DFT results

Within r2SCAN, a Sc2La2Sb2P(100) slab (space group I4/mmm, no. 139) (film 9.6 angstroms in thickness) is found to have a γ_surf of 0.80 J/m2.
Within MEAM (force field), a NiPd2(001) slab (space group I4/mmm, no. 139) (film 21.8 angstroms in thickness) is found to have a γ_surf of 1.65 J/m2.
Within rMS-RPBEl, a Li2TeS3(001) slab (space group P21/c, no. 14) (film 7.7 angstroms in thickness) is found to have a calculated band gap of 1.39 eV. Experiment gives bulk Li2TeS3 (P21/c) an optical gap of 1.95 eV (at an unstated temperature, from the optical absorption spectrum).
Within r2SCAN+rVV10, a neutral vacancy on the Ir sublattice (V_Ir) in Ni5Ir (space group Amm2, no. 38) (cell size N_atoms = 36) is found to have a mean density of states in a window of roughly ±0.4 eV centred on EF of 1.258 states/eV per atom, a spin polarization near the Fermi level of -64.98 %, a M_tot per cell of 26.71 μ_B and a maximum site-projected spin moment of 0.897 μ_B.
Within SevenNet-0 (machine-learned potential), CuNiMo (space group P-6m2, no. 187) (remark: without LO-TO splitting) is found to have a top zone-centre optical mode of 236 cm^-1.
Within HSE06, shandite Sn2Co3Se2 (space group R-3m, no. 166) is found to have a mean density of states in a window of roughly ±0.4 eV centred on EF of 0.227 states/eV per atom, a spin polarization near the Fermi level of 26.83 % and a maximum site-projected spin moment of 1.815 μ_B.
SnHf5Sb2 (space group C2/c, no. 15) was studied in r2SCAN, where its lattice parameter a equals 12.39 Å, its length of lattice vector b equals 11.02 Å and its lattice constant c equals 5.667 Å.
Al2GaPdRh2Hf3 (space group Amm2, no. 38) was studied in PBEsol, where its V/N equals 16.6 Å³/atom.